crystal; symmetry; case; measured; functional; remark; result
Zr2Si; I4/mcm; -; volume 19.39 Å³/atom (diffraction); PET-OMat-S (machine-learned potential); -; cell volume per atom 19.5 Å^3/atom
BaSnZr2O6; Amm2; -; -; PBEsol; doubtful; directionally averaged hole effective mass (harmonic mean) 2.835 mₑ
ZrCoP; F-43m; -; -; TASK; -; directionally averaged hole effective mass (harmonic mean) 1.126 mₑ
MoW2N3; I4/mmm; at 4 GPa; -; PBE; -; cell volume per atom 10.3 Å^3/atom
rhombohedral MoS2; -; -0.5% biaxial strain in the (0001) plane; "unstrained MoS2 (3R, R3m): density 5.0098 g/cm³ (single crystal); unstrained MoS2 (rhombohedral, R3m): a = 3.16, c = 18.45 Å"; PBE+D3(BJ); -; "unit-cell parameter a 3.136 Å; lattice constant c 18.01 Å; D_calc 5.199 g/cm3; mean NN distance 2.395 Å; distance from sulfur to the closest atom in its first coordination shell 2.395 Å; largest S–ligand distance in the first coordination shell 2.396 Å"
Cd2AsCl; R-3m; at 2 GPa; -; PBE+D3(BJ); -; "DOS near EF (about ±0.2 eV) 0.205 states/eV per atom; avg. Fermi velocity vF 5.822 10⁵ m/s"
Mg2GaAl3O8; Cm; -; -; MACE-MPA-0+D3(BJ) (machine-learned potential); -; "GH 60.77 GPa; Young's modulus E in the Hill approximation 163.6 GPa"
PbAl2SnO6; R32; -; -; PBEsol; -; DOS near EF (about ±0.2 eV) 0.083 states/eV per atom
YCo5; P6/mmm; -0.5% biaxial strain in the (0001) plane; unstrained YCo5 (P6/mmm): volume 13.88 Å³/atom (diffraction); SevenNet-l3i5 (machine-learned potential); -; cell volume per atom 13.8 Å^3/atom
C14 HfFe2; P63/mmc; at 10 GPa; HfFe2 (Fd-3m) at ambient pressure: saturation moment per atom 1.12 μB (4.2 K, saturation magnetization); RPBE; -; net magnetic moment μ 1.00 Bohr magnetons per atom
ZrSnTe4; -; sheet, +1.6% uniaxial strain along a shortest lattice vector; -; PBE; -; WF 5.17 eV
CdS; F-43m; on the lattice of CdSe; unstrained CdS (sphalerite, F-43m): band gap 2.42 eV (298 K); GW (G0W0@PBE); -; computed E_gap 1.54 eV
Ti3GeO8; Cmmm; -1.2% biaxial strain in the (010) plane; -; PBE; -; "directionally averaged hole effective mass (harmonic mean) 2.182 mₑ; energy difference ΔE with respect to the unstrained lattice 5.654 meV/atom; mean in-plane stress σ∥ (positive = tensile) -7.249 GPa"
antifluorite K2ReCl6; Fm-3m; -; bulk modulus 16.1 GPa; PET-OMat-S (machine-learned potential); not the ground state; bulk modulus B 11 GPa
BiSbS3; -; 2D sheet; -; HSE06@PBE; doubtful; ionisation energy 6.35 eV
Ga3PAs2; Imm2; on the lattice of In3PAs2; -; MACE-MPA-0 (machine-learned potential); -; bulk modulus B 18 GPa
GeTiO4; F-43m; -; -; r2SCAN; -; cell volume per atom 22.9 Å^3/atom
B2 AuZn; Pm-3m; -; a = 3.152 Å (CsCl type (B2)); PBEsol; -; "unit-cell parameter a 3.124 Å; D_calc 14.29 g/cm3; mean NN distance 2.706 Å; distance from zinc to the closest atom in its first coordination shell 2.706 Å; largest Zn–ligand distance in the first coordination shell 2.706 Å"
Sn4SiSe10; P-3m1; -; -; optB88-vdW; -; E_f -0.26 eV atom⁻¹
PtNi3; C2/m; -1% uniaxial strain along [010]; -; PBE; -; "unit-cell parameter a 8.580 Å; lattice parameter b 2.621 Å; lattice constant c 8.873 Å; D_calc 12.61 g/cm3; mean NN distance 2.488 Å; distance from nickel to the closest atom in its first coordination shell 2.442 Å"
GeSb2SeTe3; -; 2D sheet, +2.4% biaxial strain in its plane; -; PBEsol; -; "energy difference ΔE with respect to the unstrained lattice 8.026 meV/atom; average in-plane stress (tensile positive) 2.454 N/m"
MnFe2Co2; Fmmm; -; -; MEAM (force field); doubtful: it relaxed to a cell whose proportions differ from the given one's by over 8%; bulk modulus B 187 GPa
TiCrC2; R-3m; +0.5% biaxial strain in the (0001) plane; -; LDA; -; "DOS near EF (about ±0.2 eV) 0.509 states/eV per atom; avg. Fermi velocity vF 2.795 10⁵ m/s"
GaScN2; P4/mmm; -; -; LDA; doubtful: it includes the strain energy of another functional's geometry; E_f -1.27 eV atom⁻¹
TaWN2; P3m1; -; -; PBE; -; "unit-cell parameter a 3.052 Å; lattice constant c 12.47 Å; D_calc 12.97 g/cm3; mean NN distance 1.980 Å; distance from tungsten to the closest atom in its first coordination shell 1.963 Å; largest W–ligand distance in the first coordination shell 2.104 Å"
rock salt ZrN; Fm-3m; +1.2% biaxial strain in the (001) plane; unstrained ZrN (Fm-3m): band gap 0 eV (a metal, no gap); PBEsol; -; computed E_gap 0.00 eV
LiPO2; P3m1; -; -; HSE06@PBE; -; computed Eg^dir 3.038 eV
Ag2VNbO6; Fm-3m; -; -; LDA; -; directionally averaged hole effective mass (harmonic mean) 1.524 mₑ
MoWO6; P4mm; +1.5% biaxial strain in the (001) plane; -; r2SCAN; -; "unit-cell parameter a 5.376 Å; lattice constant c 3.957 Å; D_calc 5.456 g/cm3; mean NN distance 1.826 Å; distance from oxygen to the closest atom in its first coordination shell 1.712 Å; largest O–ligand distance in the first coordination shell 1.920 Å"
BiScH6; Fm-3m; -; -; PBEsol; without LO-TO splitting; top zone-centre optical mode 1658 cm⁻¹
CTiO4; F-43m; -; -; PBE; doubtful; directionally averaged hole effective mass (harmonic mean) 1.601 mₑ
NaCaAsO4; Pnma; +3% biaxial strain in the (001) plane; -; PBE; without LO-TO splitting; top zone-centre optical mode 820 cm⁻¹